DFT results

DFT-PBEsol run on MgZnO2 in P3m1 finished: V/N = 12 Å3/atom
DFT-PBE run on Cs4InNbBr12 in R-3m finished: V/N = 40 Å3/atom
DFT (LDA) run on K2SiF6 in Fm-3m, +1% biaxial strain in the (111) plane finished: V/N = 13 Å3/atom; vs observed: unstrained K2SiF6 (Fm-3m): volume 14.99 Å³/atom (diffraction)
PET-OMat-S (machine-learned potential) run on rhombohedral InAlN2 in R-3m finished: V/N = 11 Å3/atom